Calculated properties

rev-vdW-DF2 gives Sn2Si5C4Ge3 [No. 160] (under an applied pressure of 1 GPa) a cell volume per atom of 16 A^3/atom.
DFT-PBEsol gives Pt3ZnSb2 [No. 63] a cell volume per atom of 19 A^3/atom.
DFT-PBEsol gives AlIrLi2 [I4/mmm] a cell volume per atom of 14 A^3/atom.
rev-vdW-DF2 gives As2Se3 [No. 12] a cell volume per atom of 24 A^3/atom. Experimentally, As2Se3 (C2/m) has a volume of 23.13 Å³/atom (diffraction).
DFT-PBEsol gives Ga2Se2Te [No. 109] (+1% biaxial strain parallel to (100)) a cell volume per atom of 29 A^3/atom. As measured, unstrained Ga2Se2Te (I41md) has a volume of 28.26 Å³/atom (diffraction).
PET-OMat-S (machine-learned potential) gives Ta6Al7 [R-3m] (-3% uniaxial strain along [11-20]) a cell volume per atom of 16 A^3/atom.
SevenNet-l3i5 (machine-learned potential) gives La4ScSbSe2 [P2/m] (remark: doubtful: it relaxed to a cell whose proportions differ from the given one's by over 8%) a cell volume per atom of 32 A^3/atom.
DFT (r2SCAN) predicts that Ta2NbMo3 [No. 139] (I4/mmm chemical order, 56% hetero-pairs) has a cell volume per atom of 17 A^3/atom.
DFT (r2SCAN) predicts that Sr3Ag2Zn2As4 [No. 164] has a cell volume per atom of 24 A^3/atom.
DFT (r2SCAN) gives Li3GaN2 [No. 206] a cell volume per atom of 9 A^3/atom. In the lab, Li3GaN2 (Ia-3) shows a volume of 9.20 Å³/atom (diffraction).
MACE-MPA-0 (machine-learned potential) predicts that Ge2Bi2Se5 [No. 8] has a cell volume per atom of 29 A^3/atom.
DFT-PBEsol gives CuS2O7 [No. 2] a cell volume per atom of 14 A^3/atom.
PET-OMAD-S (machine-learned potential) gives β-brass (CuZn) [No. 221] (-1.5% biaxial strain parallel to (111)) a cell volume per atom of 12 A^3/atom. In the lab, unstrained CuZn (Pm-3m) shows a volume of 12.77 Å³/atom (diffraction).
DFT (LDA) predicts that MgPbSnTe3 [No. 156] (uniaxial strain ε = -1.5% along [0001]) has a cell volume per atom of 29 A^3/atom.
MACE-MPA-0 (machine-learned potential) predicts that Hf2Pt2Co2ZnGa [No. 115] (under an applied pressure of 6 GPa) has a cell volume per atom of 15 A^3/atom.
PET-OMat-S (machine-learned potential) gives BaCo2Si [No. 194] a cell volume per atom of 20 A^3/atom.
DFT (LDA) gives KTe3 [C2/m] a cell volume per atom of 38 A^3/atom.
PET-OMat-S (machine-learned potential) predicts that HfTi2Cr2N5 [No. 160] (+2.4% biaxial strain parallel to (0001)) has a cell volume per atom of 10 A^3/atom.
HISS gives Ca2Sc3S6 [C2/m] a cell volume per atom of 21 A^3/atom.
MACE-MPA-0 (machine-learned potential) predicts that Ca2IrO4 [No. 139] has a cell volume per atom of 13 A^3/atom. In the lab, Ca2IrO4 (P-62m) shows a volume of 11.70 Å³/atom (diffraction).
WC predicts that In2BP2As [No. 119] has a cell volume per atom of 21 A^3/atom.
DFT-PBEsol gives Zr3TiC2Sn2 [P3m1] (+3.6% uniaxial strain along [11-20]) a cell volume per atom of 17 A^3/atom.
HSE12s predicts that Co2Cu3 [No. 166] has a cell volume per atom of 12 A^3/atom.
DFT (r2SCAN) predicts that FeMnPt3Ni [No. 99] (under an applied pressure of 2 GPa) (remark: not the ground state) has a cell volume per atom of 14 A^3/atom.
DFT (r2SCAN) predicts that NiAs-type NbS has a cell volume per atom of 16 A^3/atom. In experiments on NbS (P63/mmc), the volume is 15.42 Å³/atom (diffraction).
rev-vdW-DF2 predicts that Na2Lu2SbCl5 [No. 139] (under an applied pressure of 1 GPa) has a cell volume per atom of 27 A^3/atom.
DFT (r2SCAN) gives YBiO4 [No. 141] (-1.6% biaxial strain parallel to (001)) a cell volume per atom of 15 A^3/atom.
BEEF-vdW predicts that Sc5C3N [P63mc] has a cell volume per atom of 16 A^3/atom.
DFT-PBEsol gives HfRu2Cu [No. 123] a cell volume per atom of 14 A^3/atom.
PET-OMat-S+D3(BJ) (machine-learned potential) gives Bi3SbS2Te4 [R3m] a cell volume per atom of 30 A^3/atom.
DFT (r2SCAN) gives PuSe2 [P4/nmm] (+1% biaxial strain in the (001) plane) a cell volume per atom of 24 A^3/atom.
DFT-PBEsol gives LaTa2Si2 [No. 139] a cell volume per atom of 19 A^3/atom.